Simulation summary

According to DFT (LDA), Y2Fe2Ga (space group Immm) (remark: doubtful: it includes the strain energy of another functional's geometry) has a formation enthalpy of -0.2 eV per atom. At the PET-OMat-S (machine-learned potential) level, GaPdRuZr (space group F-43m) shows a formation enthalpy of -0.6 eV per atom. According to DFT-r2SCAN, Cs2O2Zn (space group I4/mmm) has a formation enthalpy of -1.4 eV per atom. At the DFT-r2SCAN level, Al2Cu2OS3 (space group Pm) shows a formation enthalpy of -1.1 eV per atom. At the DFT-HSE06 level, Bi2FeLa6Ru (space group R3m) shows a formation enthalpy of -0.4 eV per atom. According to rVV10, F6PtTl (space group C2/m) (remark: doubtful: it relaxed to a cell whose proportions differ from the given one's by over 8%) has a formation enthalpy of -1.6 eV per atom. According to r2SCAN+D3(BJ)-ATM+SOC, AsN3Nb2Ta2 (space group Pmm2) (remark: doubtful: it includes the strain energy of another functional's geometry) has a formation enthalpy of -0.9 eV per atom. According to BLYP, HfNi2Si2 (space group I4/mmm) has a formation enthalpy of -0.6 eV per atom. At the DFT-HSE06 level, Cd2O6PY (space group R-3) shows a formation enthalpy of -2.0 eV per atom. At the PET-OMat-S (machine-learned potential) level, LaNi2P2 (space group I4/mmm) shows a formation enthalpy of -1.0 eV per atom. According to vdW-DF-C09, ordered PbS0.25Se0.25Te0.5 (space group Pmm2) has a formation enthalpy of -0.5 eV per atom. At the DFT-HSE06 level, Mg2SSeTeZn (space group C2) shows a formation enthalpy of -1.1 eV per atom. At the r2SCAN+rVV10 level, ordered Sr0.5Ca0.5IrFeSi2 (space group C222) shows a formation enthalpy of -0.6 eV per atom. According to DFT-PBEsol, Cd2C3 (space group C2/m) has a formation enthalpy of 0.9 eV per atom. According to DFT (LDA), AlRh (space group I4_1/amd) has a formation enthalpy of -0.7 eV per atom. As measured, AlRh (Pm-3m) has a formation enthalpy of -212.7 kJ/mol (powder, direct synthesis calorimetry). According to AM05, CaS4W (space group I4_1/a) (remark: doubtful: it includes the strain energy of another functional's geometry) has a formation enthalpy of -0.8 eV per atom.